DFT results

barium titanium lead oxide (Ba$_{2}$TiPbO$_{6}$) [Fm$\bar{3}$m, No. 225] by revPBE => formation enthalpy -2.3 eV atom⁻¹
RuNi [R-3m], +1.6% biaxial strain in the (0001) plane by PET-OMat-S (machine-learned potential) => strain energy per atom 9.685 meV per atom, mean in-plane stress σ$_{∥}$ (positive = tensile) 7.522 GPa
grattarolaite (Fe$_{3}$PO$_{7}$) by PBEsol (remark: not the ground state) => maximum spin magnetic moment on a single atom 4.045 μB [experimental value: ordered moment 4.14 μB (rhombohedral, for Fe, neutron powder diffraction)]
octalithium stannate (Li$_{8}$SnO$_{6}$) [R$\bar{3}$, No. 148], -2% equibiaxial strain in (10$\bar{1}$0) by PBEsol => c-axis length 14.97 Å, density ρ 3.510 g cm⁻³, average distance from each atom to its closest neighbor 1.904 Å, shortest O–X distance (X in the first shell) 1.840 Å, d$_{max}$ from O to its first coordination shell 2.123 Å, strain perpendicular to the (10$\bar{1}$0) plane 1.381 % [experimental value: unstrained Li8SnO6 (R-3): a = 5.464, c = 15.267 Å (diffraction)]
chalcopyrite CuGaSe2 [I-42d], +3% biaxial strain in the (001) plane, other dimensions held by PBE => calculated E$_{g}$ 0.0 eV [experimental value: unstrained CuGaSe2 (I-42d): band gap 1.64 eV]
Pd$_{2}$GeSi [P2$_{1}$/m, No. 11], +0.75% equibiaxial strain in (010) by PBEsol => N(E) within ~0.2 eV of E$_{F}$ 0.267 states/eV per atom, strain energy per atom 0.423 meV per atom, mean in-plane stress σ$_{∥}$ (positive = tensile) 0.586 GPa
CdIn2Se4 [P-42m] by WC => calculated E$_{g}$ 0.8 eV [experimental value: band gap 1.55 eV (photocurrent spectral response in a photoelectrochemical cell)]
β-Si3N4 [P63/m], started as P63 by PBEsol+D3 => average volume per atom 10 Å³/atom [experimental value: volume 10.39 Å³/atom (150 K, diffraction)]
lead monoxide (PbO), freestanding sheet, +0.5% uniaxial strain along the shortest lattice vector by PET-OMat-S (machine-learned potential) => strain energy per atom 0.047 meV per atom, uniaxial stress (tension positive) 0.076 N/m
barium zirconium titanium oxide (Ba$_{2}$ZrTiO$_{6}$) [Pmm2, No. 25] by PBE => calculated E$_{g}$ 2.3 eV [experimental value: Ba2ZrTiO6 (alloy, Pm-3m): band gap 3.3 eV (diffuse reflectance)]
ZnMnOTe [P3m1, No. 156], -1% equibiaxial strain in (0001) by PBE => N(E) within ~0.2 eV of E$_{F}$ 0.096 states/eV per atom, degree of spin polarisation around E$_{F}$ 37.52 %, maximum spin magnetic moment on a single atom 4.429 μB, strain energy per atom 1.340 meV per atom, mean in-plane stress σ$_{∥}$ (positive = tensile) -0.933 GPa
B11 CuTi by LDA => average volume per atom 13 Å³/atom [experimental value: volume 14.22 Å³/atom (diffraction)]
Hg7Se2Te5 [R3m] by PET-OMat-S (machine-learned potential) => C$_{44}$ 12.38 GPa, Hill-averaged Poisson ratio 0.317, longitudinal sound velocity v$_{l}$ (polycrystalline) 2.671 km s⁻¹, polycrystalline shear wave velocity 1.384 km s⁻¹, Θ$_{D}$ (elastic) 140.8 K
tin germanide (SnGe) [P6$_{3}$/mmc, No. 194], under an applied pressure of 4.5 GPa by r²SCAN => average volume per atom 22 Å³/atom
titanium(III) oxide chloride (TiOCl) [Pmmn, No. 59] by rVV10 => average volume per atom 16 Å³/atom [experimental value: volume 17.06 Å³/atom (diffraction)]
PtCo$_{2}$Al$_{6}$ intermetallic [P4/mmm, No. 123], under an applied pressure of 4 GPa by PBE => cell parameter a 4.147 Å, c-axis length 8.078 Å, density ρ 5.676 g cm⁻³, average distance from each atom to its closest neighbor 2.451 Å
chalcopyrite zinc germanium diarsenide, +1% uniaxial deformation along [001] by LDA => strain energy per atom 0.530 meV per atom, longitudinal stress in uniaxial tension (+) or compression (−) 0.773 GPa
Hg3Bi2S2Cl8 [C2/m] by LDA => average volume per atom 24 Å³/atom [experimental value: volume 26.40 Å³/atom (293 K, diffraction)]
InGa2P3 [I-4m2] by r2SCAN+D3(BJ) => ε$_{s}$ 12
manganese monoxide (MnO) [I$\bar{4}$m2, No. 119], +0.75% equibiaxial strain in (001) by PBE+U => calculated E$_{g}$ 0.9 eV [experimental value: unstrained MnO (Fm-3m): band gap 3.9 eV]
silver iron niobium oxide (AgFeNbO$_{4}$) [P4$_{1}$22, No. 91] by r²SCAN => magnetic moment per atom 0.0 μB/atom
tin bismuth telluride (SnBi$_{2}$Te$_{4}$), freestanding sheet by PBEsol => ionization energy 5.1 eV
O2-lithium cobaltate [P6$_{3}$mc, No. 186], biaxially strained by -2.25% in the (0001) plane, cell otherwise fixed by PBEsol (remark: doubtful) => mean electronic dielectric constant ε$_{∞}$ 8.619, long-wavelength index of refraction (isotropic average) 2.936
ZrTiPd$_{2}$Sn$_{2}$ intermetallic [P$\bar{4}$m2, No. 115] by PBE (remark: without LO-TO splitting) => highest Γ-point phonon frequency 215 cm⁻¹